crystal  symmetry  case  method  remark  calculated VBM–CBM gap [eV]  experiment
cadmium metastannate  R-3, no. 148  R-3 order with 62% unlike pairs  HISS  -  1.82  CdSnO3 (perovskite): band gap = 3.0 eV
Mo3S4Se2  Cm, no. 8  at 4 GPa  evGW0@PBEsol  -  0.97  -
Sc3TiN4  P2/c, no. 13  on the lattice of Sc3CrN4  GGA-PBEsol  -  0.00  -
rhombohedral lanthanum aluminium oxide  R-3c, no. 167  +1.2% shear strain between [1-100] and [11-20]  r²SCAN0  -  6.35  unstrained LaAlO3 (R-3c): band gap = 5.6 eV (single crystal, optical measurement)
Y2NbVO8  I-4m2, no. 119  -  HSE06  -  5.03  -
V2CoIrSi2  P-4m2  -  HLE17  -  0.33  -
Rb2MgCdF6  Fm-3m  +2% biaxial strain in the (001) plane, other dimensions held  HSE06  -  7.05  -
CdGaAsSe  R3m  -  r²SCAN  -  0.58  -
PdPt2Si4  R-3m, no. 166  -2.4% biaxial strain in the (0001) plane, other dimensions held  v2-sregTM  -  0.00  -
Ti3VN4  Cmmm, no. 65  -2.25% biaxial strain in the (001) plane, other dimensions held  GGA-PBEsol  -  0.00  -
PtSn2Ta2S10  P-3m1  -  LDA  -  0.00  -
TaNb2Co2Al7  Cm  -1.5% uniaxial strain along [010]  LDA  -  0.00  -
Ta2Nb2Ru5Co  C2/m, no. 12  -  r²SCAN  -  0.00  -
CaLaIrNi  Amm2  -  LDA+SOC  -  0.00  -
CoPt3Ni4  Imm2, no. 44  -  LDA (VWN)  -  0.00  -
Co3IrN  Pm-3m, no. 221  -  HSE12  -  0.00  -
AgNa2VSe4  I-42m  -  HSE06  -  1.40  -
IrPdSi  P4/nmm  on the lattice of IrNiSi  r²SCAN  -  0.00  -
L10 PdFe  P4/mmm, no. 123  -  GAM  not the ground state  0.00  -
Be2SnGePAs3  P1, no. 1  at 1 GPa  r²SCAN  -  0.93  -
silver gallium disulfide  P3m1, no. 156  +3% uniaxial strain along [11-20], other dimensions held  HSE06  -  1.51  unstrained AgGaS2 (I-42d): band gap = 2.73 eV
hexagonal diamond elemental silicon  -  +2.25% shear strain between [11-20] and [0001]  HSE06  -  0.93  unstrained Si (4-layer polytype, P63/mmc): band gap = 1.2 eV (optical transmission)
WTiS4  P-6m2, no. 187  -  HSE12s  -  0.00  -
RaMnSeO6  P312, no. 149  at 6 GPa  HSE12s  -  4.10  -